First-principles data

Task: estimate the GGA-PBEsol result for Hf₂Ag (I4/mmm).
Answer: DOS within ~0.2 eV of EF 0.416 states/eV per atom and mean Fermi velocity ⟨vF⟩ 4.686 10⁵ m/s

Q: What does revTPSS give for IrCuAl₆ (P6̄m2) (pressurized to 5 GPa)?
A: The DOS within ~0.2 eV of EF is 0.316 states/eV per atom.

Q: What does r²SCAN give for TiMoH (Cm)?
A: The DOS within ~0.2 eV of EF is 0.702 states/eV per atom and the mean Fermi velocity ⟨vF⟩ is 3.663 10⁵ m/s.

Q: What does DFT-LDA give for Cu₂MgSiO₄ (P3̄m1) (pressurized to 9 GPa) (remark: doubtful)?
A: The DOS within ~0.2 eV of EF is 0.252 states/eV per atom.

Task: estimate the LAK result for Hf2Au3In3 (Amm2).
Answer: DOS within ~0.2 eV of EF 0.432 states/eV per atom

Q: What does GGA-PBEsol give for Ni₃Cu₅ (Cm) (+0.75% equibiaxial strain in (001)) (remark: doubtful)?
A: The DOS within ~0.2 eV of EF is 0.778 states/eV per atom.

Experimentally, FeBr2 (P-3m1) has an ordered moment of 4.4 μB (hexagonal, for Fe, neutron diffraction).
Q: What does PW91 give for CdI2-type iron dibromide (P3̄m1)?
A: The DOS within ~0.2 eV of EF is 0.901 states/eV per atom, the mean Fermi velocity ⟨vF⟩ is 1.321 10⁵ m/s, the near-EF spin polarization is -100 % and the largest local spin magnetic moment μ_spin is 3.555 μB.

Task: estimate the WC result for AuCuSbBi (P3m1).
Answer: DOS within ~0.2 eV of EF 0.391 states/eV per atom

Task: estimate the r²SCAN result for Fe₃Co₂Mn (P3̄m1) (+2% equibiaxial strain in (101̄0)).
Answer: DOS within ~0.2 eV of EF 0.608 states/eV per atom, near-EF spin polarization -53.42 % and largest local spin magnetic moment μ_spin 2.950 μB

Q: What does RPBE give for LiLaZn₄Ge₄ (P4mm) (-3% strain applied along the [110] axis)?
A: The DOS within ~0.2 eV of EF is 0.181 states/eV per atom.

Task: estimate the rev-vdW-DF2 result for Ti₂SSe₂Te (P3m1) (+3% equibiaxial strain in (0001)) (remark: doubtful).
Answer: DOS within ~0.2 eV of EF 0.522 states/eV per atom

Q: What does GGA-PBEsol give for YFeCu (Imma)?
A: The DOS within ~0.2 eV of EF is 1.188 states/eV per atom, the near-EF spin polarization is -51.15 % and the largest local spin magnetic moment μ_spin is 1.761 μB.

Task: estimate the r²SCAN result for SrCu₂Sb₂ (P4/nmm) (+1% equibiaxial strain in (001), other strain components zero).
Answer: DOS within ~0.2 eV of EF 0.304 states/eV per atom, total energy per atom referenced to zero strain 1.830 meV per atom and avg. in-plane stress (+ = tension) 1.412 GPa

Q: What does LAK give for In₂GaAlSb₄ (P3m1) (remark: doubtful: the cell isn't fully relaxed)?
A: The DOS within ~0.2 eV of EF is 0.009 states/eV per atom.

Task: estimate the WC result for dhcp Al (P63/mmc).
Answer: DOS within ~0.2 eV of EF 0.402 states/eV per atom

Task: estimate the r2SCAN+rVV10 result for Ta2Nb2C3Si (R3m).
Answer: DOS within ~0.2 eV of EF 0.504 states/eV per atom

Task: estimate the r²SCAN result for Zn₃Bi₂ (Pn3̄m) (using the Zn₃Sb₂ cell parameters).
Answer: DOS within ~0.2 eV of EF 0.179 states/eV per atom

Q: What does GGA-PBEsol give for CoAlCu2 (P4mm) (on the lattice of CoNiCu2)?
A: The DOS within ~0.2 eV of EF is 0.738 states/eV per atom, the near-EF spin polarization is -43.33 %, the largest local spin magnetic moment μ_spin is 0.515 μB, the Drude ħω_p (rms average over x, y and z) is 5.373 eV, the bare in-plane plasma frequency ωp,ab is 5.555 eV and the free-carrier plasma energy in the c direction is 4.990 eV.

Experimentally, KMnP (P4/nmm) at ambient pressure has an ordered moment of 3.96 μB (powder, for Mn, 12 K, neutron diffraction).
Q: What does GGA-PBE give for KMnP (P4/nmm) (pressurized to 4 GPa) (remark: not the ground state)?
A: The DOS within ~0.2 eV of EF is 0.603 states/eV per atom, the near-EF spin polarization is -28.80 % and the largest local spin magnetic moment μ_spin is 1.475 μB.

Task: estimate the GGA-PBE result for WZrSeTe₃ (P3m1).
Answer: DOS within ~0.2 eV of EF 0.329 states/eV per atom

Task: estimate the GGA-PBE result for ScGe₃B₃ (R3m).
Answer: DOS within ~0.2 eV of EF 0.484 states/eV per atom

Task: estimate the GGA-PBEsol result for CoMo (P6̄m2).
Answer: DOS within ~0.2 eV of EF 1.143 states/eV per atom, mean Fermi velocity ⟨vF⟩ 3.475 10⁵ m/s, near-EF spin polarization -15.10 % and largest local spin magnetic moment μ_spin 0.526 μB

Task: estimate the GGA-PBE result for LiGaGe (P6₃mc) (-2% equibiaxial strain in (0001)) (remark: doubtful).
Answer: DOS within ~0.2 eV of EF 0.059 states/eV per atom

Q: What does PW91 give for MnRh₃B₂C₂ (P6̄m2) (+2.4% strain applied along the [0001] axis)?
A: The DOS within ~0.2 eV of EF is 0.289 states/eV per atom.

Q: What does GGA-PBE give for titanium monoaluminide (P4/nmm)?
A: The DOS within ~0.2 eV of EF is 0.926 states/eV per atom.

Q: What does GGA-PBE give for In₂HfZrSi₂ (P3̄m1) (pressurized to 4 GPa)?
A: The DOS within ~0.2 eV of EF is 0.694 states/eV per atom.

Task: estimate the GGA-PBE result for Ga₃PSb₂ (I4/mmm) (using the In₃PSb₂ cell parameters).
Answer: DOS within ~0.2 eV of EF 0.602 states/eV per atom

Task: estimate the PBE+D3(BJ) result for Au₂CuClBr₂ (P3m1) (remark: doubtful).
Answer: DOS within ~0.2 eV of EF 0.282 states/eV per atom

Task: estimate the GFN1-xTB (tight binding) result for NbPtS₄ (P2/m) (pressurized to 1 GPa).
Answer: DOS within ~0.2 eV of EF 0.879 states/eV per atom

Q: What does DFT-LDA give for Pd₂AuAg (Fm3̄m) (using the Pd₂AuIn cell parameters) (remark: doubtful)?
A: The DOS within ~0.2 eV of EF is 0.559 states/eV per atom and the mean Fermi velocity ⟨vF⟩ is 3.484 10⁵ m/s.

Task: estimate the DFT-LDA result for HfZrC₂ (R3̄m).
Answer: DOS within ~0.2 eV of EF 0.151 states/eV per atom and mean Fermi velocity ⟨vF⟩ 5.836 10⁵ m/s

Task: estimate the GGA-PBE result for B2 HfPt (Pm-3m).
Answer: DOS within ~0.2 eV of EF 0.807 states/eV per atom, mean Fermi velocity ⟨vF⟩ 6.079 10⁵ m/s, Hill shear modulus 33.41 GPa, Young's modulus (Voigt–Reuss–Hill average) 94.57 GPa, c11 210.2 GPa and c12 173.5 GPa